Formula	Symmetry	System	Theory	Result	expt.
B1 Br3	P63/m	pressurized to 4 GPa	PBEsol+D3	volume 23 A^3/atom	B1 Br3 (P63/m) at ambient pressure: volume = 30.65 Å³/atom (diffraction)
scandium tin telluride ScSnTe	P4/nmm	+1% equibiaxial strain in (001), other strain components zero	TM	electronic DOS in a window of about ±0.2 eV centered on the Fermi energy 0.509 states/eV per atom; E(ε) − E(0) 2.354 meV/atom; average of the two in-plane principal stresses (tension taken as positive) 1.837 GPa	-